DFT results

Hf₃Mo₃Sn₂ in R32 | SevenNet-l3i5 (machine-learned potential) | mean atomic volume: 19 Å3/atom
TiWRu₂ in P4/mmm | PBEsol | mean atomic volume: 14 Å3/atom
Cd4SSeTe2 in Pm | PET-MAD-S 1.6 (machine-learned potential) | mean atomic volume: 31 Å3/atom
MgZnO₂ in R3m, +1.6% biaxial strain parallel to (0001) | PET-MAD-S 1.6 (machine-learned potential) | mean atomic volume: 12 Å3/atom
cubic strontium iron molybdenum oxide, under 4.5 GPa pressure | PBE | mean atomic volume: 12 Å3/atom [experiment: Sr2FeMoO6 (I4/mmm) at ambient pressure: volume = 12.28 Å³/atom (diffraction)]
TaCu in R3̄m, +1.5% biaxial strain parallel to (0001) | PET-MAD-S 1.6 (machine-learned potential) | mean atomic volume: 16 Å3/atom
TiMoN in I4̄m2, -0.8% biaxial strain parallel to (001) | r2SCAN | mean atomic volume: 12 Å3/atom
PbZnTe₂ in I4/mcm | PBE | mean atomic volume: 29 Å3/atom
In₂Ga₂N₃As in Pmm2, +1% biaxial strain parallel to (100) | MACE-MPA-0 (machine-learned potential) | mean atomic volume: 16 Å3/atom
Ru₂Cu in Fm3̄m | r2SCAN | mean atomic volume: 15 Å3/atom
cubic BAs in F-43m | GFN1-xTB (tight binding) | mean atomic volume: 13 Å3/atom [experiment: volume = 13.63 Å³/atom (diffraction)]
SnSi₂O₆ in C2 | WC | mean atomic volume: 13 Å3/atom
L10 NiCu in P4/mmm | PBEsol | mean atomic volume: 11 Å3/atom
Au7Ag in Pmmm, +0.75% uniaxial strain along [001] | PBEsol | mean atomic volume: 17 Å3/atom
CoAgCu₂Al₆ in P3m1 | SevenNet-l3i5 (machine-learned potential) | mean atomic volume: 15 Å3/atom
SrPbZr₂O₆ in P4/mmm | MACE-MPA-0 (machine-learned potential) | mean atomic volume: 15 Å3/atom
B3 aluminium arsenide, under 2 GPa pressure | PBE+D4 | mean atomic volume: 22 Å3/atom [experiment: AlAs (F-43m) at ambient pressure: volume = 22.67 Å³/atom (diffraction)]
Mo₃ReS₈ in Imm2 | PBE+D3(BJ) | mean atomic volume: 17 Å3/atom
B1 cadmium(II) telluride | PBEsol | mean atomic volume: 27 Å3/atom [experiment: CdTe (F-43m): volume = 34.01 Å³/atom (diffraction)]
TaWCN in R3m | PET-MAD-S 1.6 (machine-learned potential) | mean atomic volume: 11 Å3/atom
anatase hafnium(IV) oxide, +1% biaxial strain parallel to (001) | MACE-MPA-0+D3(BJ) (machine-learned potential) | mean atomic volume: 14 Å3/atom [experiment: unstrained HfO2 (P21/c): volume = 11.53 Å³/atom (diffraction)]
YSc₂InN₄ in P2/m, +1.5% biaxial strain parallel to (001) | PBEsol | mean atomic volume: 13 Å3/atom
inverse perovskite barium lithium fluoride | PBEsol | mean atomic volume: 12 Å3/atom
GaAl₂As₃ in P3m1, +1% biaxial strain parallel to (0001) | PBEsol | mean atomic volume: 23 Å3/atom
Nb6CN2 in P-31m, P-31m order with 33% unlike pairs | MACE-MPA-0 (machine-learned potential) | mean atomic volume: 14 Å3/atom
SrPd₂As₂ in I4/mmm | PBEsol | mean atomic volume: 19 Å3/atom
MgZn3O4 in P3m1 | PET-OMAD-S+D3(BJ) (machine-learned potential) | mean atomic volume: 12 Å3/atom
ScInO3 in R3c, +1% biaxial strain in the (0001) plane | PET-OMAD-S (machine-learned potential) | mean atomic volume: 12 Å3/atom
Nb in Im-3m, at 4 GPa | GFN1-xTB (tight binding) | mean atomic volume: 18 Å3/atom [experiment: Nb (Im-3m) at ambient pressure: volume = 18.07 Å³/atom (diffraction)]
Mg₈GdNi₄ in I4/mmm | PBE+U | mean atomic volume: 18 Å3/atom
Li₂TaNbO₆ in R3, under uniaxial strain of -3% in the [0001] direction | PET-OMat-S (machine-learned potential) | mean atomic volume: 11 Å3/atom
SrTi2HfO6 in R32, at 3 GPa | SevenNet-0 (machine-learned potential) | mean atomic volume: 12 Å3/atom